Calculated properties

HSEsol gives IGZO (No. 160) (+1% (0001) biaxial strain) a theoretical band gap of 2.87 eV. As measured, unstrained InGaZnO4 (phase not stated) has a band gap of 3.4 eV. HSE03 predicts that InScO₃ (No. 194) (+3% (101̄0) biaxial strain) has a theoretical band gap of 3.54 eV. r²SCAN predicts that cubic indium nitride (-1.5% (001) biaxial strain) has a theoretical band gap of 0.00 eV. Measurements on unstrained InN (zincblende, F-43m) find a band gap of 0.61 eV (direct). GGA-PBEsol gives elpasolite CLLC (No. 225) (pressurized to 3 GPa) a theoretical band gap of 4.81 eV. GFN1-xTB (tight binding) predicts that W2Mo2SSe7 (Pm) (remark: doubtful: it relaxed to a cell whose proportions differ from the given one's by over 8%) has a theoretical band gap of 1.16 eV. HSE06@PBE predicts that B8N7P (Fmm2) has a theoretical band gap of 2.93 eV. GW (G₀W₀@PBE) gives MoSSe (No. 187) (+1% (0001) biaxial strain) (remark: doubtful) a theoretical band gap of 0.86 eV. When MoSSe (Janus 1H monolayer, P3m1) is measured, the optical gap is 1.75 eV (monolayer, 77 K, photoluminescence). HSE06@PBE gives MoSeTe (No. 164) a theoretical band gap of 0.79 eV. DFT-LDA predicts that B2 IrAl (Pm-3m) (-3% uniaxial strain along [111]) has a theoretical band gap of 0.00 eV. LAK gives Cd₃SeTe₂ (No. 44) ([010]–[100] shear strain: +2.4%) a theoretical band gap of 1.32 eV. PBE+D3(BJ) gives BiSbSeTe₂ (No. 160) (under biaxial strain of +1.5% in the (0001) plane, other dimensions fixed) (remark: doubtful: the gap is so narrow that the bands may be crossed or inverted) a theoretical band gap of 0.12 eV. GGA-PBE predicts that Ti₃Ba₃O₈ (No. 12) (-2% [100] uniaxial strain) has a theoretical band gap of 0.00 eV. DFT-LDA gives Mo₃WSe₂Te₆ (No. 156) a theoretical band gap of 0.18 eV. HSE06@PBE predicts that Ta3SbO10 (Pm) (-0.8% uniaxial strain along [100]) has a theoretical band gap of 3.58 eV. r²SCAN predicts that orthorhombic sodium hydroxide (+3% (001) biaxial strain) has a theoretical band gap of 3.43 eV. GW (G₀W₀@PBE) predicts that CuAu-ordered Ga2AsP (P-4m2) has a theoretical band gap of 1.30 eV. When Ga2AsP (alloy, F-43m) is measured, the band gap is 2.0 eV (300 K). GGA-PBE gives NiCr2Se4 (Fd-3m) (-0.75% uniaxial strain along [001]) (remark: doubtful) a theoretical band gap of 0.00 eV. GGA-PBEsol predicts that TiNiSi2 (Pmn21) has a theoretical band gap of 0.00 eV. GGA-PBE predicts that AgBa₂Sb (No. 225) (under biaxial strain of +1% in the (110) plane, other dimensions fixed) has a theoretical band gap of 0.24 eV. r²SCAN+rVV10 predicts that Mo₃WTe₈ (No. 25) (+2% (010) biaxial strain) has a theoretical band gap of 0.65 eV. PBE+D3 predicts that Zn₃SeTe₂ (No. 36) has a theoretical band gap of 1.12 eV. PW91 predicts that a sheet of MoWSe₄ (remark: doubtful: the gap is so narrow that the bands may be crossed or inverted) has a theoretical band gap of 0.03 eV. GGA-PBEsol gives GaInSb₂ (No. 156) a theoretical band gap of 0.00 eV. In the lab, Ga0.5In0.5Sb (alloy, F-43m) shows a band gap of 0.43 eV. GGA-PBEsol predicts that Zr₂SrBaO₆ (No. 63) (+0.8% (001) biaxial strain) has a theoretical band gap of 3.35 eV.